NbPd3 [P63/mmc] by HSE06 => volume 15.2 Å³ per atom; vs experiment: NbPd3 (I4/mmm): volume 15.01 Å³/atom (diffraction)
Mg3CdZn2Se6 [Cm], neutral Mg vacancy (site 1 of 3), 36-atom cell by HSE06 => theoretical widest gap near the Fermi level 2.054 eV, theoretical gap between filled and empty levels 0.000 eV, net spin moment of the cell 2 μB, largest spin moment on one atom 0.341 μB
Mg2Cd3S3Te2(11-20) surface [R3m, No. 160], thickness t = 8.5 Å by WC => electron affinity 3.66 eV
Ti3Ru [Fm-3m], (110) surface, 4.4 Å film by r²SCAN => work function 4.06 eV
Cd2Hg2ZnSe5(100) surface [I-4m2, No. 119], thickness t = 8.5 Å by PBEsol => theoretical band gap 0.86 eV
Si13C [Imm2, No. 44], neutral silicon interstitial, calculated in a cell of 28 atoms by LDA => theoretical gap between filled and empty levels 0.000 eV
Mg2CuAs2O8 [P-1], (001) surface, 18.6 Å film by PBEsol => magnetic moment 0.08 μB per atom
MgVI4, two-dimensional (2D) nanosheet by HSEsol => theoretical widest gap near the Fermi level 3.420 eV, theoretical gap between filled and empty levels 3.420 eV, largest spin moment on one atom 2.684 μB
Sn3Ge7Si2 [C2], neutral Ge vacancy (site 3 of 6), 36-atom cell by r²SCAN => mean outward shift of the defect site's first shell of neighbours -0.204 Å, largest shift of a host atom 0.410 Å
Co2GaSn3 [Fmm2] by PET-OMat-S (machine-learned potential) => shear modulus (Hill average) 52.71 GPa, Young's modulus (Hill average) 135.3 GPa, highest zone-centre vibration of the computed cell 233.4 cm⁻¹, Poisson's ratio (Hill average) 0.284, longitudinal speed of sound in a polycrystal 4.511 km/s, transverse speed of sound in a polycrystal 2.479 km/s
NbNiGe [Pnma, No. 62] by vdW-DF3-opt1 => density of states within about 0.4 eV of the Fermi level 0.627 states/eV per atom
barium boride [Pm-3m, No. 221], neutral boron vacancy, calculated in a cell of 28 atoms by PBEsol => theoretical gap between filled and empty levels 0.000 eV
BaNiGa3(100) surface [I4mm, No. 107], thickness t = 6.6 Å by HSE06 => density of states within about 0.2 eV of the Fermi level 0.566 states/eV per atom
Ag8In3(100) surface [C2/m, No. 12], thickness t = 9.0 Å by r2SCAN+D3(BJ)-ATM+SOC (remark: doubtful) => density of states within about 0.2 eV of the Fermi level 0.406 states/eV per atom
TaWMoSe6 [Cm, No. 8], neutral antisite molybdenum on the selenium sublattice (site 3 of 6), calculated in a cell of 27 atoms by HSE06 => density of states within about 0.4 eV of the Fermi level 0.236 states/eV per atom
Ti3TaC2As2 [P3m1, No. 156] by PBEsol => density of states within about 0.4 eV of the Fermi level 0.456 states/eV per atom